Computed values

compound, space group, functional, paramagnet's gap by DMFT [eV], largest instantaneous local moment along one axis by DMFT [μB], paramagnet's largest lasting local moment along one axis by DMFT [μB], observed
spinel CdCr2Se4, Fd-3m, "r²SCAN+DMFT at 600 K with a fixed double counting, paramagnetic", 1.2, 3.41, 3.20, band gap = 1.3 eV (300 K)